Computed values

| Formula | Space group | System | Functional | Remark | Result | experiment |
|---|---|---|---|---|---|---|
| Nb₆Zn₇ | R3̄m | - | DFT-r2SCAN | - | ΔH_f -0.20 eV/atom | - |
| InGa₇Se₅S₃ | P3m1 | under an applied pressure of 4.5 GPa | GLLB-SC | - | electron band mass 0.51 m_e | - |
| ordered AlSb₀.₈As₀.₂ | R3̄m | - | DFT-PBEsol | - | lowest optical phonon frequency at Γ (imaginary shown as negative) 47.74 1/cm | - |
| RhSi | C2/m | - | PET-OMat-S (machine-learned potential) | - | ΔH_f -0.72 eV/atom | RhSi (P213): formation enthalpy = -122.17 kJ/mol |
| bromellite (BeO) | - | ε_[11̄00] = -2.4%, uniaxial | DFT-PBEsol | - | cell volume per atom 6.8 Å³ per atom | unstrained BeO (P63mc): volume = 6.90 Å³/atom (diffraction) |
| SbAs₃Te₆ | P2₁/m | +1.2% biaxial strain parallel to (001) | TM | - | harmonic mean of the directional hole effective masses 0.396 m_e | - |
| ZrMo₂Se₄Te₂ | P3m1 | - | rev-vdW-DF2 | - | ΔH_f -0.54 eV/atom | - |
| NiPbH₆ | R3̄m | - | DFT-r2SCAN | - | cell volume per atom 9.1 Å³ per atom | - |
| Y4SeO2 | R-3m | - | PET-OMat-S (machine-learned potential) | - | cell volume per atom 19.7 Å³ per atom | - |
| RuCo₃Ni₃ | R3m | - | r2SCAN+rVV10 | doubtful: the average over energy may be far from the value at the Fermi level itself, and can even change the other way | near-Fermi-level density of states (DOS, window half-width ≈ 0.2 eV) 1.125 states/eV per atom | - |
| Pb5Se4Te | I4/m | - | PET-OMat-S (machine-learned potential) | - | G_H 21.22 GPa; E_Hill 54.62 GPa; elastic constant C11 92.01 GPa; elastic constant C12 24.81 GPa; elastic constant C13 11.96 GPa; elastic constant C33 102.7 GPa | - |
| Hf₂NbS₃Te₃ | P3m1 | - | r2SCAN+D3(BJ) | - | length of lattice vector a 3.680 Å; cell length c 19.14 Å; crystal density 6.870 g/cm³; average nearest-neighbour interatomic distance 2.665 Å; minimum first-shell distance around Nb 2.507 Å; distance from Nb to its farthest first-shell neighbor 2.507 Å | - |
| CaMnCl4 | P2/m | - | DFT (LDA) | - | cell volume per atom 22.7 Å³ per atom | - |
| LiHfRhGe | F-43m | - | DFT-HSE06 | - | cell volume per atom 14.7 Å³ per atom | - |
| Ti₃WAl₂ | P4/mmm | - | PBEsol+DMFT | - | long-time d-shell moment in the paramagnet (maximum over sites) 0.269 μ_B; largest instantaneous d-electron local moment 1.676 μ_B; effective mass enhancement 1.188 | - |
| Ga₄AsTe₃ | Cmmm | - | PET-OMAD-S (machine-learned potential) | - | bulk elastic modulus 60 GPa | - |